{"formula": "Sc₃Bi₂N₂", "sg": "R3̄m, no. 166", "xc": "r²SCAN", "V/N [Å3/atom]": 18.9}
{"formula": "Zr2Si", "sg": "I4/mcm", "observed": "volume 19.39 Å³/atom (diffraction)", "xc": "r²SCAN", "V/N [Å3/atom]": 19.4}
{"formula": "TaNbAuC", "sg": "R-3m", "xc": "r²SCAN", "V/N [Å3/atom]": 14.9}
{"formula": "Ta₂W₃Au₂", "sg": "I4/mmm, no. 139", "xc": "PBEsol", "V/N [Å3/atom]": 16.5}
{"formula": "Ca2Pd3O8", "sg": "C2/m", "xc": "r²SCAN", "V/N [Å3/atom]": 12.7}
{"formula": "BaSrCa₄Ru₈Si₈", "sg": "Amm2, no. 38", "xc": "r²SCAN", "V/N [Å3/atom]": 20.0}
{"formula": "Mn₂Co", "sg": "I4/mmm, no. 139", "xc": "r²SCAN", "V/N [Å3/atom]": 12.6}
{"formula": "BaHfN₂", "sg": "P4/nmm, no. 129", "xc": "r²SCAN+rVV10", "V/N [Å3/atom]": 17.8}